Simulation summary

Within r2SCAN, thallium(I) orthovanadate (P6$_{3}$, No. 173) is found to have a ΔH$_{f}$ of -1.69 eV per atom.
Within r2SCAN+U+rVV10, MnHgCl$_{4}$ (R-3m, No. 166) is found to have an electron density-of-states effective mass of 0.45 m_e, a smallest vertical gap to the next band up among states near the conduction band edge of 1.74 eV, a minimum directional electron effective mass of 0.54 m_e, a maximum directional electron effective mass of 1.13 m_e, an interband spacing to the next-higher band at the electron band edge of 2.48 eV and a density of states effective mass of holes m$_{dh}$ of 4.05 m_e.
Within r2SCAN+rVV10, Na$_{2}$Te$_{2}$O$_{7}$ (Imma, No. 74) is found to have a ΔH$_{f}$ of -1.44 eV per atom.
Ga$_{4}$As$_{3}$P (P-43m, No. 215) was studied in r2SCAN+rVV10, where its volume equals 21.9 Å3/atom.
cubic yttrium oxide fluoride (F-43m, No. 216) was studied in r2SCAN, where its calculated band gap E$_{g}$ equals 6.31 eV. Experimentally, YOF (R-3m) has a band gap of 7.2 eV (powder).
Rb2LiNbO4 (Cmc21) was studied in r2SCAN, where its volumetric mass density equals 3.77 g/cm^3, its E$_{hull}$ (compound itself excluded from the hull) equals 7 meV/atom and its cohesive energy E$_{c}$ equals 5.05 eV per atom.
Within r2SCAN, NiLiH (P4/mmm, No. 123) is found to have a ΔH$_{f}$ of -0.10 eV per atom.
Within r2SCAN, Zr3N (P6322) is found to have a ΔH$_{f}$ of -1.04 eV per atom.